First-principles data

| compound | symmetry | method | volume [Å^3/atom] | measured |
|---|---|---|---|---|
| CuTlSe2 | I-42d | BEEF-vdW | 27.6 | volume = 24.81 Å³/atom (diffraction) |
| H3PO4 | P2_1/c | r²SCAN+D3 | 9.6 | volume = 10.14 Å³/atom (diffraction) |
| FeKO2 | Pbca | BLYP | 16.6 | volume = 15.55 Å³/atom (diffraction) |
| GaZrPd2 | Fm-3m | MS2 | 16.3 | - |
| PbB4O7 | Pmn2_1 | revPBE | 9.0 | volume = 8.58 Å³/atom (293 K, diffraction) |
| KOH | P21/c | MS2 | 13.8 | volume = 14.04 Å³/atom (diffraction) |
| hcp Tm | P63/mmc | r²SCAN0 | 31.0 | volume = 30.27 Å³/atom (diffraction) |
| zinc-blende AlP | F-43m | r²SCAN, at 300 K with vibrations | 20.7 | - |
| K2AgIn3Se6 | C2/c | PBE+D3 | 29.9 | volume = 29.69 Å³/atom (293 K, diffraction) |
| CuBaSeF | P4/nmm | r2SCAN meta-GGA | 20.4 | - |
| jadarite (LiNaHSiB3O8) | - | AM05 | 10.1 | volume = 9.90 Å³/atom (298 K, diffraction) |
| monoclinic CsH2PO4 | P2_1/m | B3LYP | 15.6 | volume = 14.67 Å³/atom (diffraction) |
| zinc-blende CuCl | - | RPBE | 21.3 | volume = 19.90 Å³/atom (diffraction) |
| Al2Mo3O12 | P21/c | PBE0 | 15.4 | - |
| B2 MgAg | Pm-3m | AM05 | 17.8 | volume = 18.16 Å³/atom (diffraction) |
| GdNO5H2 | P2_1 | r2SCAN meta-GGA | 10.1 | volume = 10.11 Å³/atom (296 K, diffraction) |